| Compound | Space group | System | Functional | Computed direct gap Eg,dir [eV] | experiment |
|---|---|---|---|---|---|
| monoclinic ordered Hf0.25Zr0.75O2 | Pm | - | SCAN | 4.977 | - |
| orthorhombic GeSc2SeTe3 | Imm2 | - | PBE0 | 1.565 | - |
| rock-salt PbTe | - | -0.5% (110) biaxial strain | PBE0@PBE | 1.644 | unstrained PbTe (rocksalt, Fm-3m): smallest direct gap 0.32 eV (300 K, direct) |
| HfTi3O8 | Cmmm | -0.75% biaxial strain in the (010) plane | GFN1-xTB (tight binding) | 1.473 | - |
| monoclinic Sn5CdMg2O8 | Pm | 2 GPa | HSEsol | 1.531 | - |
| CsKCl2 | R-3m | - | HSE06@PBE | 6.343 | - |
| cubic VTl3Se4 | I-43m | -4.5% (001) biaxial strain | LDA | 1.288 | - |
| Sn3HfSe6S2 | - | two-dimensional crystal, biaxial in-plane strain ε = -0.75% | PBE | 0.278 | - |
| monoclinic ordered CuGa0.5Al0.5O2 | P2/m | 10 GPa | HSE06 | 3.108 | - |
| quartz (SiO2) | P3_121 | - | GW (G0W0@PBE) | 9.185 | SiO2 (P42/mnm): optical gap 8.75 eV (single crystal, 290 K, optical absorption threshold) |
| Al8P5As3 | Pm | - | PBEsol | 1.604 | - |
| BiSbSe2Te | - | two-dimensional crystal, uniaxial ε = +2% along the shortest lattice translation | HSE06 | 1.592 | - |